Computed values

At the DFT-r2SCAN level, HfScYMgO6 in R3 ((0001) plane strained biaxially by -1.2%) shows a strain-induced change in total energy of 3.940 meV/atom and a direction-averaged in-plane stress σ_ip (positive for tension) of -4.365 GPa.

According to OFR2, TiTaMnNi in F-43m (+1% biaxial strain in the (001) plane) has a volume of 13.6 Å^3/atom.

According to Stillinger-Weber (force field), ordered Cd0.8Hg0.2Te in Imm2 has a lowest zone-centre optic mode frequency (negative when imaginary) of 39.80 cm^-1.

According to HSE06+D3(BJ), VF5 in Cc (at 2 GPa) (remark: without LO-TO splitting) has a top zone-centre optical mode of 876 cm^-1.

At the DFT-PBEsol level, ZnRuGa in Cmcm (remark: without LO-TO splitting) shows a top zone-centre optical mode of 260 cm^-1.

According to MACE-MPA-0 (machine-learned potential), Ca3LiTlO4 in Cm has a G_Hill of 22.32 GPa, a Hill-averaged Young's modulus of 55.16 GPa, a Hill-averaged Poisson ratio of 0.236, a polycrystalline longitudinal sound velocity of 3.900 km/s, an isotropic aggregate V_S of 2.293 km/s and a Debye temperature (elastic) of 293.2 K.

According to AM05, ordered K0.4Li0.6I in C2/m has a calculated E_g of 3.95 eV.

At the DFT-PBEsol level, Al4GeHfO10 in Amm2 (2.5 GPa) shows a volume of 10.4 Å^3/atom.

At the GFN1-xTB (tight binding) level, Ga6InAs7 in I-4m2 shows a bulk elastic modulus of 58 GPa.

According to DFT-HSE06, InZnIrZr in F-43m (uniaxial strain ε = +2% along [110]) has a strain-induced change in total energy of 1.207 meV/atom and a uniaxial stress (tension positive) of 1.309 GPa.

At the PET-MAD-S 1.6 (machine-learned potential) level, GaIn5As3P3 in P3m1 shows a c44 of 26.08 GPa, a Hill-averaged Poisson ratio of 0.293, a Vickers hardness predicted by an empirical model of 4.409 GPa, a polycrystalline longitudinal sound velocity of 4.429 km/s, an isotropic aggregate V_S of 2.395 km/s and a Debye temperature (elastic) of 268.1 K.

Measurements on unstrained CoFe2Si (inverse Heusler Xa (Hg2CuTi type), F-43m) find a saturation moment per atom of 1.248 μB. According to DFT (LDA), XA-type CoFe2Si ((001) plane strained biaxially by +1.5%) has a net magnetic moment μ of 1.17 Bohr magnetons per atom.

At the DFT-r2SCAN level, AgSbSn2 in P4/mmm (remark: doubtful: differences from other cells or methods may come from unequal k-meshes, smearings or other settings) shows a lowest zone-centre optic mode frequency (negative when imaginary) of -44.69 cm^-1.

At the DFT-r2SCAN level, MoScN3 in Ama2 ((100) plane strained biaxially by +4.5%) shows a volume of 13.8 Å^3/atom.

At the DFT-PBEsol level, MoLi2Br6 in R-3 shows an electronic density of states near the Fermi level (within about 0.2 eV) of 0.569 states/eV per atom, a spin polarisation near the Fermi level of 100 % and a maximum spin magnetic moment on a single atom of 2.012 Bohr magnetons.

According to OFR2, MoHfN2 in Pmmn (remark: doubtful: it includes the strain energy of another functional's geometry) has a heat of formation of -1.20 eV atom⁻¹.

According to GW (G0W0 from PBE), CdZn2S3 in I-4m2 (-1.5% biaxial strain in the (001) plane) has a calculated E_g of 2.60 eV.

According to LDA (VWN), Mo6Ti in R-3m has an electronic density of states near the Fermi level (within about 0.2 eV) of 0.519 states/eV per atom.

At the DD-RSH-CAM level, ZrSi3C4 in P-4m2 shows a calculated E_g of 1.39 eV.

According to DFT (LDA), Zn2La2PSbO2 in P4mm (uniaxial strain ε = +3% along [100]) has a volume of 18.9 Å^3/atom.

At the DFT-HSE06 level, CaPdF6 in R-3 shows a calculated E_g of 4.35 eV.

According to DFT-PBEsol, Cu4MnMgSi2S8 in Pm has a volume of 18.0 Å^3/atom.

According to HISS+SOC, Al4AuMg in C2/m has a volume of 16.9 Å^3/atom.

According to DFT-r2SCAN, SnCa6O8 in Fm-3m has a lowest zone-centre optic mode frequency (negative when imaginary) of 130.6 cm^-1, an orientation-averaged phonon thermal conductivity at room temperature of 9.379 W/(m K) and a mean κ_lat of the monoisotopic crystal at room temperature of 9.507 W/(m K).

At the DFT-HSE06 level, Ta3Ge5As in C2 shows a volume of 16.0 Å^3/atom.

At the PBEsol+DMFT level, CoN in F-43m (-1.5% uniaxial strain along [110]) shows a max. long-lived d moment (PM state) of 0.279 Bohr magnetons, a maximum short-time (τ = 0) d-shell moment of 1.640 Bohr magnetons and a mass enhancement m*/m of 1.452.

According to SevenNet-0 (machine-learned potential), Pd2AgSn in Fm-3m has a volume of 17.3 Å^3/atom.

According to GW (G0W0 from r2SCAN), MgZn4Se5 in R3m has a calculated E_g of 2.73 eV.

According to HISS, AlGaCdSeS2Te in P1 has a bulk elastic modulus of 41 GPa.

According to DFT (LDA), GaMo2C in R3m has an electronic density of states near the Fermi level (within about 0.2 eV) of 0.542 states/eV per atom and a mean Fermi speed of 4.412 10⁵ m/s.

According to PET-OMat-S (machine-learned potential), ordered AlP0.125As0.875 in R3m has a c44 of 35.98 GPa, a Hill-averaged Poisson ratio of 0.254, a Vickers hardness predicted by an empirical model of 6.128 GPa, a polycrystalline longitudinal sound velocity of 5.970 km/s, an isotropic aggregate V_S of 3.430 km/s and a Debye temperature (elastic) of 397.6 K.

According to DFT-PBEsol, Sn2SrGe2 in P-3m1 has an electrical resistivity at 300 K of 30.8 μΩ·cm.